First-principles data

AgO (space group I41/a) by DFT-PBE -> volume 14.2 Å3/atom; vs lab value: volume = 13.31 Å³/atom (diffraction)
Ba4 Fe3 Hf1 O12 (space group #8) by DFT-HSE06 -> volume 13.0 Å3/atom
Sc₂O(OH)₂Br₂·H₂O (space group #2) by r²SCAN+rVV10 -> volume 13.7 Å3/atom
Cl5 Cs1 Li4 (space group #82) by r²SCAN+rVV10 -> volume 23.7 Å3/atom
SmRhGe (space group Pnma) by DFT-PBE -> volume 19.7 Å3/atom
Ag1 F3 Ni1 (space group #221) by PBE+U -> volume 13.1 Å3/atom
Ba2MnFeO5 (space group Pma2) by DFT-r2SCAN -> volume 14.2 Å3/atom
Ge1 N3 P1 (space group #15) by r²SCAN+rVV10 -> volume 9.2 Å3/atom